Computed values

PtMoO<sub>5</sub> (space group P2<sub>1</sub>, No. 4) was studied in r²SCAN+rVV10, where its V/N equals 11.2 Å3/atom.
Within r²SCAN+U, Na<sub>6</sub>NiO<sub>4</sub> (space group Cmc2<sub>1</sub>, No. 36) is found to have a V/N of 13.0 Å3/atom.
In the lab, MnO (Fm-3m) shows a volume of 10.97 Å³/atom (diffraction). MnO (space group Pca21) was studied in r²SCAN+U, where its V/N equals 13.7 Å3/atom.
Within r²SCAN+rVV10, Y2C3Sb (space group C2/m) is found to have a V/N of 18.0 Å3/atom.
Within r2SCAN, Cu2NbO4F (space group C2) is found to have a V/N of 12.6 Å3/atom.
In experiments on VMn (Pm-3m), the volume is 12.19 Å³/atom (diffraction). B2 VMn (spin-unpolarized) was studied in r2SCAN, where its V/N equals 11.6 Å3/atom.
Within r2SCAN, Sc7HfO4N4 (space group Cmmm) is found to have a V/N of 11.2 Å3/atom.
Zn2Ga3Ge5 (space group P2/c) was studied in r2SCAN, where its V/N equals 19.8 Å3/atom.
CuNiFeKrS4 (space group P1) was studied in r²SCAN+rVV10, where its V/N equals 19.7 Å3/atom.
Within r2SCAN, Tm<sub>3</sub>Rh<sub>8</sub>Sb<sub>4</sub> (space group Fm-3m, No. 225) is found to have a V/N of 17.7 Å3/atom.
Within r²SCAN+rVV10, MgCd2TeSe2 (space group I-4m2) is found to have a V/N of 29.5 Å3/atom.
Pb<sub>2</sub>MnSi<sub>2</sub>O<sub>7</sub>Br (space group P4bm, No. 100) was studied in HSE06, where its V/N equals 15.2 Å3/atom.